DFT results

Calculations on orthorhombic ordered Zn₀.₂₅Mg₀.₇₅S (space group #42) with DFT-PBEsol yield a volume of 21.7 Å³ per atom.

Calculations on a (001) film of YIr4Ga6 (about 9 Å thick (on the ordered crystal's own axes), with Al for the outermost Ga) with DFT-r2SCAN yield a work function of 4.48 eV.

Calculations on Zn replacing Al (ZnAl) (next to 6 Al and 6 Ga) in rhombohedral ordered Ga₀.₄Al₀.₆ (space group #166) (site fraction 1/21) with r2SCAN+SOC (remark: doubtful) yield a density of states within about 0.4 eV of the Fermi level of 0.330 states/eV per atom.

Calculations on monoclinic Hf₂BiSb₅ (space group #8) with DFT-PBEsol yield a volume of 24.5 Å³ per atom.

Calculations on a (100) slab of orthorhombic ScZr₂In₃ (space group #65) (13.2 Å thin film) with DFT (LDA) yield a work function of 4.06 eV.

Calculations on a (110) slab of tetragonal Nb₅Pt₄Cu (space group #123) (3.9 Å thin film) with DFT-PBEsol yield a surface energy of 2.50 J/m².

With DFT-HSE06, we obtain for a (11-20) slab of rhombohedral CsAcTe₂ (space group #166) (4.8 Å thin film) a mean distance to the nearest neighbour of 3.341 Å, a distance between the film's outermost nuclei of 2.795 Å and a shortest distance between two atoms of 3.168 Å.

Calculations on Zr replacing Nb (ZrNb) in orthorhombic TiTaNbMo₆ (space group #42) (site fraction 1/4) with DFT-HSE06 yield a density of states within about 0.4 eV of the Fermi level of 0.597 states/eV per atom.

Calculations on a (010) slab of orthorhombic FeIr₃Zn₂ (space group #65) (12.7 Å thin film) with DFT-HSE06 yield a magnetic moment of 0.76 μB per atom.

With DFT-r2SCAN, we obtain for tetragonal CrIr₄Rh₂Pd (space group #115) (remark: doubtful) an energy of mixing from CrRh6Pd and CrIr6Pd in the P4/mmm structure of -9.474 meV/atom.

Calculations on a neutral missing Pd atom (VPd) (12-fold site) in tetragonal Sr₂Pd₅P₂ (space group #123) (36-atom supercell) with DFT-HSE06 yield a density of states within about 0.4 eV of the Fermi level of 0.302 states/eV per atom.

Calculations on Cd replacing Sb (CdSb) (8-fold site) in tetragonal SrMnSb₂ (space group #129) (site fraction 1/16) with DFT-PBEsol (remark: not the ground state) yield a density of states within about 0.4 eV of the Fermi level of 0.744 states/eV per atom, a spin polarisation near the Fermi level of -13.27 %, a net spin moment of the cell of 27.77 μB and a largest spin moment on one atom of 3.407 μB.

With HSE12s, we obtain for a sheet of orthorhombic WSSe (space group #51) (number of layers: 2) an electron affinity of 3.78 eV.

With HSE06+D3, we obtain for a sheet of rhombohedral Bi₂Se₂Te (space group #160) (number of layers: 3) (remark: doubtful) an electron affinity of 4.40 eV.

With r2SCAN+rVV10, we obtain for cubic MnRu₂Sn (space group #225) (remark: not the ground state) a density of states within about 0.2 eV of the Fermi level of 0.773 states/eV per atom, a mean Fermi velocity of 3.106 10⁵ m/s, a spin polarisation near the Fermi level of 84.40 % and a largest spin moment on one atom of 3.575 μB. In the lab, MnRu2Sn (Fm-3m) shows an ordered moment of 3.4 μB (for Mn, 15 K, neutron powder diffraction).

With HSE12, we obtain for Zr4SiC2P (space group P-6m2) a computed band gap of 0.00 eV.